crystal	space group	theory	remark	result	lab value
orthorhombic AuKS	#63	DFT (r2SCAN)	-	shear modulus 8 GPa; Young's modulus 22 GPa	-
monoclinic TiLa2CaO6	#14	DD-r2SCANH with spin-orbit coupling	-	calculated band gap 5.70 eV	-
orthorhombic CoBr3	#36	DFT (r2SCAN)	-	calculated least direct gap 0.93 eV	-
trigonal Zn2EuBaSi2	#164	DFT (r2SCAN)	the magnetic order is undecided	largest atomic moment 6.78 μB; magnetisation 0.00 T; size of the spin polarisation at Fermi level 0.0 %; lead of parallel spins over the best other order -2 meV per magnetic atom	-
trigonal Li2SnO6H6	#147	r2SCAN+rVV10	-	net moment 0.00 μB/atom	-
monoclinic Mn5Li2F12	#12	DFT (PBE)	-	volume 13.2 Å³/atom	-
tetragonal EuKO2	#122	PBEsol with Hubbard-I f levels	-	calculated gap in the Hubbard-I limit, where it is zero or a 4f level sets it 3.3 eV	-
tetragonal HfTl4S4	#88	DFT (PBE)	-	volume 33.8 Å³/atom	HfTl4S4 (P-1): volume = 26.25 Å³/atom (296 K, diffraction)